RbSmGeSe4 (P212121): calculated and measured properties

Density. Experiment gives 4.95 g/cm³ (orthorhombic, calculated from X-ray cell). Calculations give 4.98 g/cm³ with r2SCAN+rVV10 and 5.21 g/cm³ with HSE06+D3.

Volume. Experiment gives 29.92 Å³/atom (298 K, diffraction). Calculations give 29.76 Å³/atom with r2SCAN+rVV10 and 28.42 Å³/atom with HSE06+D3.